Calculated properties

When B20 RuGe (P2₁3, #198) is calculated with vdW-DF3-opt2, the atomic volume is 14.4 Å3/atom.
In the lab, Zn2In2S5 (R3m) shows a volume of 22.00 Å³/atom (diffraction). When Zn₂In₂S₅ (R3m, #160) is calculated with LAK, the atomic volume is 23.0 Å3/atom.
Experiment gives AgNbO3 (Pbcm) an optical gap of 2.8 eV (roughly, at an unstated temperature, by optical absorption, on a polycrystal). We ran HSE06+D3 on orthorhombic perovskite AgNbO₃ (Pbcm, #57) and found that its computed Eg is 3.16 eV.
We ran SCAN on C16 CuAl₂ and found that its C33 is 220 GPa, its C44 is 45.7 GPa and its C66 is 52.3 GPa.
As measured, B6P (R-3m) has a = 5.992, c = 11.861 Å (rhombohedral, ceramic, hexagonal setting, powder X-ray diffraction). We ran AM05 on B6P (R-3m) and found that its lattice parameter a is 5.968 Å and its c is 11.792 Å.
When Ca₂CuO₃ (Immm, #71) is calculated with HSE06, the K0 is 122 GPa.
When NbFeSb (F4̄3m, #216) is calculated with optB86b-vdW, the K0 is 175 GPa.
We ran revTPSS on orthorhombic perovskite LaInO₃ and found that its E_form is -2.56 eV/atom.
We ran r2SCANh on SrHfO3 (Pnma) and found that its atomic volume is 13.6 Å3/atom.
Experiment gives TiO2 (P42/mnm) a shear modulus of 110 GPa (rutile, 298 K), a Young's modulus of 283 GPa (rutile, ceramic), a Poisson's ratio of 0.278 (rutile, single crystal, 298 K, Hill average from single-crystal constants, ultrasonic pulse), a C11 of 273 GPa (rutile, single crystal, 293 K), a C12 of 177 GPa (rutile, 298 K) and a C13 of 149.57 GPa (rutile, single crystal, 298 K). When rutile TiO₂ is calculated with revPBE+D3, the isotropic shear modulus is 105 GPa, the isotropic Young's modulus is 271 GPa, the isotropic transverse contraction ratio is 0.294, the C11 is 262 GPa, the C12 is 197 GPa and the C13 is 154 GPa.
In the lab, Pt (Fm-3m) shows a = 3.92 Å (fcc). We ran LAK on Pt (Fm3̄m, #225) and found that its lattice parameter a is 4.014 Å.
We ran MS2 on Ni₃V₂O₈ (Cmce, #64) and found that its isotropic shear modulus is 68.5 GPa, its isotropic Young's modulus is 177 GPa, its isotropic transverse contraction ratio is 0.295, its C11 is 228 GPa, its C12 is 99.6 GPa and its C13 is 95.4 GPa.
Experimentally, TiNiSn (F-43m) has a shear modulus of 67.5 GPa (half-Heusler, isotropic polycrystal, printed as c44, RUS), a Young's modulus of 171.6 GPa (half-Heusler, polycrystal, hot-pressed, RUS) and a Poisson's ratio of 0.271 (half-Heusler, polycrystal, hot-pressed). When half-Heusler TiNiSn is calculated with r2SCAN+rVV10, the isotropic shear modulus is 78.3 GPa, the isotropic Young's modulus is 198 GPa, the isotropic transverse contraction ratio is 0.266, the C11 is 254 GPa, the C12 is 84.8 GPa and the C13 is 84.8 GPa.
When Cd₁₂Ge₁₇B₈O₅₈ (P4̄, #81) is calculated with HSE06+D3, the computed smallest direct gap is 4.12 eV.
When CdS (P63mc) is measured, the band gap is 2.42 eV (wurtzite, at Γ). When hexagonal CdS (structure relaxed with r2SCAN+rVV10) is calculated with PBE0, the computed Eg is 2.87 eV.
When K₃B₆O₁₀Cl (R3m, #160) (r2SCAN-optimized structure) is calculated with G0W0 from r2SCAN, the computed Eg is 8.95 eV.
We ran r2SCAN+D4 on KAg₁₁V₄O₁₆ (Pbca, #61) and found that its lattice parameter a is 10.416 Å, its lattice parameter b is 16.380 Å and its c is 10.544 Å.
As measured, VB2 (P6/mmm) has a = 2.98, c = 3.05 Å (diffraction). We ran BLYP on AlB2-type VB₂ (P6/mmm, #191) and found that its lattice parameter a is 3.007 Å and its c is 3.098 Å.
We ran B3LYP on W5Si3-type V₅Si₃ and found that its spin magnetic moment of V is 0.00 Bohr magnetons.
We ran PBE0 on CsCl-type YRh and found that its spin magnetic moment of Rh is 0.00 Bohr magnetons.
We ran RPBE on Zn2Te3O8 (C2/c) (remark: it relaxed far from the starting structure) and found that its computed smallest direct gap is 3.41 eV.
We ran AM05 on KEuPSe₄ (P2₁/m, #11) and found that its E_form is -0.98 eV/atom.
We ran PBE+D3 on delafossite CuInO₂ (remark: the highest of several in any direction) and found that its longitudinal-optical (LO) phonon frequency at the Brillouin zone center is 686 cm-1.
Measurements on BaMn2As2 (I4/mmm) find a = 4.163, c = 13.448 Å (ThCr2Si2-type tetragonal, powder X-ray diffraction). We ran r2SCAN+D3 on BaMn₂As₂ (I4/mmm, #139) and found that its lattice parameter a is 4.135 Å and its c is 13.382 Å.